Simulation summary

Within PET-OMAD-S (machine-learned potential), tungsten molybdenum oxide (WMoO6) (#225) (biaxially strained by -2.4% in the (001) plane) is found to have an elastic strain energy of 33.17 meV per atom and an average of the two in-plane principal stresses (tension taken as positive) of -17.20 GPa. Within PBE+D3(BJ), rhombohedral Bi2Se3 is found to have a Hill shear modulus of 24.18 GPa, a VRH-averaged elastic modulus E of 60.11 GPa, a C11 of 86.91 GPa, a C12 of 23.50 GPa and a C13 of 25.02 GPa. Experiment gives Bi2Se3 (R-3m) a Young's modulus of 70 GPa (film, on c-plane sapphire, approximate, Berkovich nanoindentation). Within DFT (PBEsol), Ge1 N4 Si2 (#6) (biaxially strained by -1% in the (100) plane) is found to have a cell parameter a of 7.787 Å, a cell length b of 2.940 Å, a unit cell dimension c of 7.692 Å, a crystallographic density D_x of 4.000 g/cm^3, a ⟨d_NN⟩ of 1.749 Å and a shortest N–neighbor distance in the first coordination shell of 1.716 Å. FeV3O6F2 (Amm2) was studied in PBE+U, where its ΔE_f equals -2.47 eV atom⁻¹. Within DFT (LDA), Be2 I1 P1 (#156) (remark: without LO-TO splitting) is found to have a highest Γ-point phonon frequency of 711 cm-1. Within GW (G0W0@PBE), Al2 P1 Sb1 (#160) (-3% strain applied along the [0001] axis) is found to have a calculated VBM–CBM gap of 1.14 eV. Within GLLB-SC, 10H-SiC (#156) (+1% strain applied along the [0001] axis) is found to have a calculated direct band gap of 4.406 eV. When unstrained SiC (cubic, F-43m) is measured, the smallest direct gap is 6.0 eV (300 K). Within DFT (PBE), Mn6IrPt intermetallic (#187) (biaxially strained by +0.5% in the (0001) plane) is found to have a D(E_F) of 0.787 states/eV per atom, an elastic strain energy of 1.046 meV per atom and an average of the two in-plane principal stresses (tension taken as positive) of 2.744 GPa. GeSi3C3Sn (Pm) (-0.75% uniaxial strain along [001]) was studied in DFT (r2SCAN), where its cell parameter a equals 5.924 Å, its cell length b equals 3.375 Å, its unit cell dimension c equals 11.16 Å, its crystallographic density D_x equals 4.637 g/cm^3, its ⟨d_NN⟩ equals 1.978 Å and its shortest Si–neighbor distance in the first coordination shell equals 1.863 Å. Within DFT (PBE), cadmium zinc sulfide (CdZnS2) (#156) (biaxially strained by +3% in the (0001) plane) (remark: doubtful) is found to have a static k value of 10.9. Within DFT (PBE), C2 Hf1 Si1 (#186) is found to have a C13 of 115.8 GPa, a C33 of 262.3 GPa, a C44 of 31.34 GPa, a VRH Poisson's ratio of 0.343, a v_L (polycrystal) of 5.763 km s⁻¹ and a S-wave velocity of the polycrystalline material of 2.819 km s⁻¹. magnesium cadmium mercury telluride (MgCdHgTe3) (#156) was studied in DFT (LDA), where its atomic volume equals 33.2 Å3/atom. Within PET-OMat-S (machine-learned potential), tantalum tungsten sulfide (TaWS4) (#187) (remark: doubtful: it includes the strain energy of another functional's geometry) is found to have a ΔE_f of -0.90 eV atom⁻¹. HfSiO4 (R-3m) (+0.75% biaxial strain in the (0001) plane) was studied in HSE06@PBE, where its calculated direct band gap equals 6.341 eV. Within DFT (r2SCAN), Si (#12) is found to have a calculated VBM–CBM gap of 0.42 eV. Experiment gives Si (phase not stated) a band gap of 1.1 eV (indirect, bulk). Within DFT (PBE), TaMnRhAl intermetallic (#216) (cell parameters taken from TaMnCoAl) is found to have a compression modulus of 301 GPa. potassium bismuth zirconium oxide (KBiZr2O6) (#225) was studied in DFT (PBE), where its calculated VBM–CBM gap equals 0.84 eV. sodium gallium telluride (NaGaTe2) (#140) was studied in DFT (PBEsol) (remark: doubtful: the gap is so narrow that the bands may be crossed or inverted), where its calculated direct band gap equals 0.205 eV. P3 Sb5 Zr4 (#6) was studied in DFT (LDA), where its ΔE_f equals -0.69 eV atom⁻¹. Within DFT (PBE), strontium hafnium titanium oxide (Sr2HfTiO6) (#25) is found to have a ΔE_f of -3.26 eV atom⁻¹. Within DFT (PBE), tantalum indium sulfide (TaInS2) (#194) is found to have an atomic volume of 21.6 Å3/atom. zirconium titanium oxide (Zr4TiO10) (#71) was studied in SevenNet-l3i5 (machine-learned potential), where its atomic volume equals 11.0 Å3/atom. B5 P6 Sc1 (#38) (cell parameters taken from AlB5P6) was studied in PBE+D3(BJ), where its ⟨d_NN⟩ equals 1.874 Å and its mean Sc-site bond distance (CN = 3) equals 2.253 Å. Within DFT (PBE), SnZnSe2 (R-3m) is found to have a near-Fermi-level density of states (DOS, window half-width ≈ 0.2 eV) of 0.119 states/eV per atom. Within DFT (LDA), TiAl2 (Fm-3m) (on the lattice of PtAl2) is found to have a lowest optical phonon frequency at Γ (imaginary shown as negative) of 291.8 cm-1. Within DFT (PBE), Al1 O6 Sb1 Sr2 (#225) (+2.25% uniaxial deformation along [110], cell otherwise fixed) is found to have a lowest optical phonon frequency at Γ (imaginary shown as negative) of -100.5 cm-1, a mean electronic dielectric constant ε_∞ of 4.058 and an isotropically averaged refractive index n(λ → ∞) of 2.014. Within DFT (PBE), Al2 Ga2 P1 Sb3 (#156) (+3% (0001) biaxial strain, out-of-plane dimension fixed) (remark: doubtful: it includes the strain energy of another functional's geometry) is found to have an elastic strain energy of -0.209 meV per atom. Within PBE+U, lithium niobium vanadium oxide (LiNb2VO8) (#59) is found to have a cell parameter a of 3.725 Å, a cell length b of 8.760 Å and a unit cell dimension c of 9.851 Å. c-BN (biaxially strained by -1.5% in the (111) plane) was studied in GFN1-xTB (tight binding), where its atomic volume equals 5.7 Å3/atom. When unstrained BN (F-43m) is measured, the volume is 5.91 Å³/atom (diffraction). Mo1 S2 Se6 W3 (#156) (biaxially strained by -0.8% in the (0001) plane) was studied in PBE+D3(BJ), where its cell parameter a equals 3.221 Å, its unit cell dimension c equals 25.29 Å, its crystallographic density D_x equals 8.661 g/cm^3, its ⟨d_NN⟩ equals 2.488 Å, its shortest Mo–neighbor distance in the first coordination shell equals 2.407 Å and its distance from molybdenum to the furthest atom in its first coordination sphere equals 2.524 Å. Within PBE0, Br1 Mg2 P1 (#160) is found to have a calculated direct band gap of 1.860 eV. FePdAgIn (F-43m) (at 8 GPa) was studied in DFT (PBEsol), where its total magnetic moment per atom equals 0.77 μB/atom.